Simulation summary

When Nb2SiO7 [C2] is calculated with r²SCAN+rVV10, the atomic volume is 12.0 Å³/atom.
We ran r²SCAN on TiCaC [P4/nmm] and found that its atomic volume is 20.9 Å³/atom.
We ran r²SCAN on Ti4Zn3CuN8 [P1] and found that its atomic volume is 11.9 Å³/atom.
When ordered FeSn0.5Ge0.5 [P4/nmm] is calculated with r²SCAN, the atomic volume is 17.2 Å³/atom.
When Zr2N [P63/mmc] (no spin) is calculated with r²SCAN, the atomic volume is 16.0 Å³/atom.
When GaAsO4 [P21/c] is calculated with r²SCAN+rVV10, the atomic volume is 9.4 Å³/atom. When GaAsO4 (P3121) is measured, the volume is 13.63 Å³/atom (293 K, diffraction).
We ran r²SCAN on Ti3CrFe2N [Fd-3m] and found that its atomic volume is 12.2 Å³/atom.
When rock salt YP [Fm-3m] is calculated with r²SCAN+rVV10, the atomic volume is 22.8 Å³/atom. In the lab, YP (Fm-3m) shows a volume of 22.57 Å³/atom (diffraction).
When Ba5CAs2 [I41/a] is calculated with r²SCAN, the atomic volume is 46.9 Å³/atom.
When NiCoTe3 [C2/m] is calculated with r²SCAN+rVV10, the atomic volume is 20.8 Å³/atom.
When ScB4 [P4/mbm] is calculated with r²SCAN, the atomic volume is 9.4 Å³/atom.
We ran r²SCAN+rVV10 on Ag3LaSb2 [P4/nmm] and found that its atomic volume is 23.3 Å³/atom.
When BiAg5SeS3 [P4/mbm] is calculated with r²SCAN+rVV10, the atomic volume is 21.3 Å³/atom.
We ran r²SCAN on AlOs3Tc4 [C2/m] and found that its atomic volume is 14.1 Å³/atom.
When Ru2MnTc2V3 [Fmmm] is calculated with r²SCAN+rVV10, the atomic volume is 13.3 Å³/atom.
We ran r²SCAN on delta-TaN and found that its atomic volume is 10.6 Å³/atom. Experiment gives TaN (P6/mmm) a volume of 11.31 Å³/atom (diffraction).
When ZrN [Immm] (nonmagnetic calculation) is calculated with r²SCAN, the atomic volume is 12.7 Å³/atom. When ZrN (Fm-3m) is measured, the volume is 11.99 Å³/atom (diffraction).
When PtMnMgCuSe4 [P4/nmm] is calculated with r²SCAN+rVV10, the atomic volume is 18.6 Å³/atom.
We ran r²SCAN on MoSc2N4 [Imma] and found that its atomic volume is 12.3 Å³/atom.
When Nb2LaBaO7 [Imma] is calculated with r²SCAN, the atomic volume is 14.3 Å³/atom.
We ran r²SCAN on NiMn3Y2 [P63/mmc] and found that its atomic volume is 18.4 Å³/atom.
When Y4B3 [P21/c] is calculated with r²SCAN, the atomic volume is 20.7 Å³/atom.
We ran r²SCAN on NiTi [P31m] and found that its atomic volume is 13.3 Å³/atom. Experimentally, NiTi (P21/m) has a volume of 13.69 Å³/atom (diffraction).
We ran r²SCAN+U on MoFeO4 [Cc] and found that its atomic volume is 11.6 Å³/atom.
When ScSiBi4 [C2/m] is calculated with r²SCAN+rVV10, the atomic volume is 30.0 Å³/atom.
When MnAg4O3S [P1] is calculated with r²SCAN+rVV10, the atomic volume is 15.0 Å³/atom.
When CuGaCrO4 [Imma] is calculated with r²SCAN+U, the atomic volume is 10.2 Å³/atom.
We ran r²SCAN on PbFe5Y12 [Immm] and found that its atomic volume is 25.8 Å³/atom.
We ran r²SCAN on ZrSrSi [Pmmn] and found that its atomic volume is 28.4 Å³/atom.
When Ru2YO6 [Pbcn] is calculated with r²SCAN, the atomic volume is 11.5 Å³/atom.
We ran r²SCAN+rVV10 on Zr3O2N2I2 [P-3m1] and found that its atomic volume is 17.6 Å³/atom.
When C2SO4F4 [P21/c] is calculated with r²SCAN+rVV10, the atomic volume is 12.8 Å³/atom. Experiment gives it a volume of 13.80 Å³/atom (150 K, diffraction).